compound & symmetry & case & theory & remark & result & experiment \\
\hline
ordered Na0.5Li0.5NbO3 & R3 & neutral missing lithium atom, 40-atom supercell, elemental reference states & r²SCAN & - & ΔE_f 5.43 eV & - \\
ZnMg2O3 & P-3m1 & neutral missing oxygen atom (next to 6 Mg), 24-atom supercell, elemental reference states & GGA-PBE & - & ΔE_f 6.52 eV & - \\
Co4Al3Fe & Im-3m & - & PET-OMat-S (machine-learned potential) & - & polycrystalline shear modulus in the Voigt-Reuss-Hill approximation 100.5 GPa; Young's modulus (Voigt–Reuss–Hill average) 253.3 GPa; Γ-point frequency of the computational cell's topmost phonon branch 389.4 cm-1; excess enthalpy over a mechanical mixture of Pm-3m CoFe and Pm-3m CoAl 8.123 meV/atom & - \\
W3Mo5N8 & Cm & neutral W-on-Mo antisite (site 3 of 3), 32-atom cell & DFT-LDA & - & average DOS within approximately ±0.4 eV of the Fermi level 0.380 states/eV per atom & - \\
CrRuCuIn & P4mm & - & GGA-PBEsol & not the ground state & net magnetic moment μ 0.82 μB/atom & - \\
GeSi3 & R3m & (11-20) surface, 11.6 Å film, hydrogen-capped & r²SCAN & - & film thickness t between the outermost non-hydrogen atom centers 9.739 Å; shortest distance between non-H atoms 2.342 Å & - \\
MoSSe & P-3m1 & - & r²SCAN & doubtful: it includes the strain energy of another functional's geometry & enthalpy of formation -0.85 eV/atom & - \\
HfMoO5 & Cm & (010) surface, 7.7 Å film & GGA-PBEsol & doubtful: the cells may differ in a second way, such as a distortion that only some of them made, so their differences needn't come from the stated change & calculated smallest valence-to-conduction band gap at the same k-point 2.346 eV & - \\
(10-10)-oriented wurtzite zinc oxide surface & P63mc & thickness t = 8.5 Å & PBE+D3 & - & ionization potential 5.82 eV & ionisation energy = 7.82 eV ((10-10) face) \\
CuAu-ordered Al0.5Ga0.5N & - & neutral interstitial nitrogen, calculated in a cell of 32 atoms & PBE+D3(BJ) & - & total spin magnetic moment of the cell 1 Bohr magnetons; highest spin moment of any atom 0.522 Bohr magnetons & - \\
Ga2Pd2Ce & P4/nmm & - & r²SCAN & - & calculated energy gap 0.00 eV & - \\
L21 Co2FeGe & - & - & GGA-PBE & - & average volume per atom 11.8 Å^3/atom & - \\